Computed values

Formula, Symmetry, Case, Method, Remark, Result, observed
Ni₂PtCo₃FeMn, P2/m, +2.4% isotropic strain within the (001) plane, PET-OMat-S (machine-learned potential), -, "energy relative to the unstrained cell 14.05 meV/atom; mean in-plane stress, positive in tension 7.585 GPa", -
In₃Co, P4₂/mnm, +1.5% [110] uniaxial strain, DFT (r2SCAN), -, calculated band gap 0.00 eV, -
Na5CoSeO2, P4/mmm, -, DFT (r2SCAN), -, volume 19.0 Å³/atom, -
InCaI₃, Cmcm, -, r2SCAN+rVV10, -, energy relative to the R3m structure -92.26 meV/atom, -
chalcopyrite copper aluminium disulphide, I4̄2d, +0.5% isotropic strain within the (001) plane, WC, -, calculated smallest direct gap 1.973 eV, "unstrained CuAlS2 (chalcopyrite, I-42d): band gap 3.49 eV (300 K, direct, electroreflectance)"
orthorhombic bismuth sulphide, -, +3% isotropic strain within the (100) plane, r2SCAN+D3(BJ), -, longest distance from S to its first shell of neighbours 3.151 Å; strain normal to the (100) plane -2.596 %, -
TaTi2C, Cmmm, -, DFT (PBEsol), doubtful: two programs disagree under PBEsol, extinction coefficient at 589 nm 3.031, -
PdNb, P4/nmm, -, hybrid DFT (HSE06), -, elastic constant C13 154.2 GPa; elastic constant C33 283.2 GPa; elastic constant C44 103.3 GPa; Poisson's ratio (Hill average) 0.411, -
B8 aluminum monophosphide, -, -1.5% isotropic strain within the (112̄0) plane, DFT (PBEsol), -, calculated band gap 0.00 eV, "unstrained AlP (F-43m): band gap 2.45 eV (300 K, indirect absorption edge)"
ordered Sn₀.₂₅Ge₀.₇₅, P3m1, -, DFT-LDA, doubtful: it includes the strain energy of another functional's geometry, energy of formation 0.09 eV/atom, -
carbon dioxide, Pa3̄, 2 GPa, DFT-LDA, doubtful, hole mass (harmonic mean over directions) 4.029 m_e, -
V₅NbC₄, P4/m, -, DFT (r2SCAN), -, lattice constant a 5.771 Å; lattice constant c 2.941 Å; density 6.706 g/cm³; mean distance to the nearest neighbour 2.175 Å, -
Cd₃Be₂SSe₄, Imm2, -, DFT (PBEsol), -, lowest optical phonon at the zone centre (negative if imaginary) 39.28 cm⁻¹; mean electronic relative permittivity 6.874; long-wavelength refractive index (mean over directions) 2.622, -
Zn₄GeTeSe₄, I4/m, -, N12, -, volume 19.8 Å³/atom, -
Pd₄LiSr₂Sb₃, P4̄m2, -, DFT (r2SCAN), -, calculated band gap 0.00 eV, -
NbTaSr₂N₂O₄, P4cc, -, DFT (r2SCAN), -, mean electron mass 0.58 m_e, -